DFT-LDA run on HfZrCl8 (#3), (001) biaxial strain, ε = -0.75% finished: calculated smallest valence-to-conduction band gap at the same k-point = 3.377 eV
AM05 run on indium fluoride (#164), external pressure of 12 GPa finished: calculated smallest valence-to-conduction band gap at the same k-point = 4.272 eV [measured: InF3 (R-3c) at ambient pressure: band gap = 8.2 eV]
MACE-MPA-0 (machine-learned potential) run on TiBiFe2O6 (R3) (remark: not the ground state) finished: volume per atom = 12 Å^3/atom
r2SCAN meta-GGA run on ZrSi3C2Ge2 (#35), external pressure of 5 GPa finished: a-axis lattice constant = 6.494 Å, lattice parameter b = 7.701 Å, lattice parameter c = 4.875 Å, ρ = 4.696 g/cm^3, mean distance to the closest neighbouring atom = 2.054 Å, mean Zr-site bond distance (CN = 2) = 2.224 Å
r2SCAN meta-GGA run on HfN (Fm-3m), on the lattice of TiN finished: elastic constant C44 = 151.9 GPa, Poisson's ratio (Hill) = 0.308, longitudinal sound velocity vl (polycrystalline) = 7.573 km/s, shear sound speed (polycrystalline) = 3.990 km/s, Debye temperature derived from elastic moduli = 626.5 K [measured: unstrained HfN (B1, Fm-3m): Debye temperature = 421 K (calorimetric, computed per mole of metal atoms only, low-temperature specific heat); unstrained HfN (cubic, Fm-3m): Poisson's ratio = 0.25]
WC run on Al3P2As (#156) finished: electron effective mass = 0.32 m_e
optB86b-vdW run on Al2Pt (#140) finished: density of states N(E) averaged over approximately EF ± 0.4 eV = 0.402 states/eV per atom
PET-MAD-S 1.6 (machine-learned potential) run on fluorite-type Al2Cu (#225), (111) biaxial strain, ε = +0.5% finished: E(ε) − E(0) = 0.547 meV atom⁻¹, mean in-plane stress (negative in compression) = 1.109 GPa
DFT (PBE) run on NaInS2 (R-3m), -1.2% biaxial strain in the (0001) plane finished: calculated smallest valence-to-conduction band gap at the same k-point = 2.026 eV
DFT (PBE) run on cubic lead hafnate (#221), starting symmetry: Pmmm finished: volume per atom = 14 Å^3/atom [measured: PbHfO3 (Pbam): volume = 14.10 Å³/atom (100 K, diffraction)]
DFT-LDA run on VIr2NbO8 (Imm2) finished: volume per atom = 10 Å^3/atom
PET-OMat-S (machine-learned potential) run on TaSi5C5Sn (P3) finished: G_Hill = 97.09 GPa, modulus of elasticity (Hill average) = 243.9 GPa, elastic constant C11 = 285.1 GPa, elastic constant C12 = 118.4 GPa, elastic constant C13 = 75.87 GPa, elastic constant C33 = 393.6 GPa
DFT (PBE) run on Mo2SSe3 (P-6m2) (remark: doubtful: it includes the strain energy of another functional's geometry) finished: formation energy per atom = -0.7 eV atom⁻¹
HSEsol run on BaB2ZrO6 (#148) finished: calculated band gap = 6.1 eV
HSEsol run on InGa2ScN4 (P3m1), -1% uniaxial strain along [0001] finished: calculated band gap = 2.3 eV
PET-OMAD-S (machine-learned potential) run on Ti2MoAl5 (#25) (remark: without LO-TO splitting) finished: highest phonon wavenumber at q = 0 (without LO–TO splitting) = 366 cm^-1
DFT (PBE) run on SiO2 (C2/c) finished: formation energy per atom = -2.8 eV atom⁻¹ [measured: SiO2 (alpha quartz, P3121): formation enthalpy = -910.94 kJ/mol]
DFT (PBEsol) run on SnHfO4 (#65) finished: volume per atom = 12 Å^3/atom
DFT-LDA run on indium(I) iodide (#63) finished: G_Hill = 12.59 GPa, modulus of elasticity (Hill average) = 32.30 GPa
DFT (PBEsol) run on RuCo2Ni2Si10 (#160), external pressure of 3 GPa finished: volume per atom = 13 Å^3/atom
LAK run on B2 MgAu (Pm-3m), at 4 GPa finished: density of states N(E) averaged over approximately EF ± 0.2 eV = 0.255 states/eV per atom, average electron speed at the Fermi level = 13.92 10⁵ m/s
HSE06@PBE run on InAlN2 (P3m1) finished: calculated smallest valence-to-conduction band gap at the same k-point = 1.298 eV [measured: Al0.5In0.5N (alloy, wurtzite, P63mc): optical gap = 2.56 eV (film, sputtered on sapphire, degenerate n-type 10^20-10^21 cm-3, Burstein-Moss shifted)]
PET-OMat-S (machine-learned potential) run on ZnAg3 (#65), lattice parameters set to AuAg3 values (remark: without LO-TO splitting) finished: highest phonon wavenumber at q = 0 (without LO–TO splitting) = 163 cm^-1
HSE06 hybrid DFT run on In3P2As (C2221) finished: calculated band gap = 0.9 eV